| formula | space group | system | method | remark | result | expt. |
|---|---|---|---|---|---|---|
| Hf2ZrRhAu2Al3 | Amm2, orthorhombic | neutral Hf on the Al site (site 2 of 2), relative to the pure elements, supercell of 36 atoms | PET-OMat-S (machine-learned potential) | - | defect formation energy 1.28 eV | - |
| CdHg4Se2Te3 | I-4m2, tetragonal | - | r2SCAN | - | energy of formation -0.28 eV/atom | - |
| CdZnS2 | P-4m2 | (100) surface, 17.7 Å film | r2SCAN | - | electron affinity 4.12 eV | - |
| PdSnS4 | C2/m | neutral S interstitial, 36-atom cell | HSE06+D3(BJ) | - | computed widest gap near the Fermi level 0.847 eV; computed gap between filled and empty levels 0.847 eV | - |
| LaRh2Si2 | I4/mmm, tetragonal | (100) slab, 6.1 Å thick layer | N12 | doubtful: it includes the strain energy of another functional's geometry | surface energy 1.95 J/m2 | - |
| NbCrSi | P-62m, hexagonal | - | PBEsol+DMFT | - | largest lasting moment of a d shell in the paramagnet 0.285 μB; largest instantaneous moment of a d shell 1.964 μB; mass enhancement of the quasiparticles 1.294 | - |
| UPS | P4/nmm, tetragonal | (100) slab, 7.4 Å thick layer | PBEsol+D4 | - | computed band gap 0.00 eV | bulk UPS (P4/nmm): band gap 0 eV (a metal, no gap) |
| Ba2Cu4Zn5 | C2/m, monoclinic | (001) slab, 6.2 Å thick layer | GAM | - | work function 2.92 eV | - |
| Zr3GaO | Cmcm | neutral Zr vacancy (14-fold site), 30-atom cell, from the pure elements | HSE06 | doubtful: it includes the strain energy of another functional's geometry | defect formation energy 2.52 eV | - |
| Co3NiMn4 | Im-3m | - | PBEsol+DMFT | - | largest lasting moment of a d shell in the paramagnet 3.370 μB; largest instantaneous moment of a d shell 3.566 μB | - |
| BaPdO3 | C2/m, monoclinic | (100) slab, 19.5 Å thick layer | HISS | - | ionization energy 5.70 eV | - |
| Sc2FeAg | P4/mmm | (110) surface, 8.8 Å film | PET-OMat-S (machine-learned potential) | - | surface energy 1.29 J/m2 | - |